DFT results

Task: estimate the r2SCAN meta-GGA result for Rb2PtO2 in Immm (no spin).
Answer: density 6.95 g cm⁻³ and cohesion energy 3.70 eV/atom

Q: What does r2SCAN+U, with Eu²⁺ and U = 5 eV give for Eu2IrPt in Amm2?
A: The r2SCAN+U energy of the lowest unoccupied 4f state is 9.4 eV and the highest filled 4f level in r2SCAN+U is -0.7 eV.

Task: estimate the r2SCAN meta-GGA result for GdCuZnP2 in P3m1.
Answer: E_f -0.9 eV/atom

Task: estimate the r2SCAN meta-GGA result for TiNbZn in P6_3/mmc.
Answer: E_f 0.0 eV/atom

Task: estimate the HSE06 hybrid DFT result for Pb3Te2Se in Imm2.
Answer: computed bandgap energy 0.9 eV

Task: estimate the r2SCAN+rVV10 result for TlCuS in P4/nmm.
Answer: E_f -0.3 eV/atom
Measurements on TlCuS (P4/nmm) find a formation enthalpy of -88.31 kJ/mol (298 K, EMF of cells with a Cu+ solid electrolyte).

Task: estimate the r2SCAN meta-GGA result for GdAlO3 in I4/mcm.
Answer: computed direct band gap 4.19 eV
In the lab, GdAlO3 (Pnma) shows an optical gap of 7.08 eV (host exciton energy).

Task: estimate the r2SCAN meta-GGA result for InNb2Mo2O6 in P4/mbm.
Answer: density 6.90 g cm⁻³, cohesion energy 5.96 eV/atom and DOS at EF 0.309 per eV per atom

Task: estimate the r2SCAN+U+rVV10 result for RbFeCl4 in R3.
Answer: magnetic moment per atom 0.0 μB per atom

Q: What does r2SCAN+rVV10 give for BaTh(PO4)2 in C2/c?
A: The density is 5.82 g cm⁻³, the energy relative to the most stable decomposition products is -62 meV atom⁻¹ and the cohesion energy is 6.48 eV/atom.

Task: estimate the r2SCAN+rVV10 result for Sn16ICl8F55 in Pm.
Answer: density 4.12 g cm⁻³, energy relative to the most stable decomposition products 22 meV atom⁻¹ and cohesion energy 3.89 eV/atom

Q: What does HSE06 with spin-orbit coupling give for TlHgCl3 in Pnma?
A: The computed bandgap energy is 3.7 eV.
Measurements on it find a band gap of 2.74 eV (single crystal, 292 K, optical absorption edge).

Q: What does r2SCAN+rVV10 give for BaCu2Te2 in Pnma?
A: The mean atomic volume is 25 Å³/atom.

Q: What does r2SCAN+U+rVV10 give for K2CrF5 in P4/mmm?
A: The mean atomic volume is 16 Å³/atom.

Q: What does r2SCAN+U give for CaCo2O4 in P21/m?
A: The density is 4.93 g cm⁻³ and the energy relative to the most stable decomposition products is -38 meV atom⁻¹.

Task: estimate the r2SCAN+U result for Ni6V2O11 in R-3.
Answer: E_f -1.5 eV/atom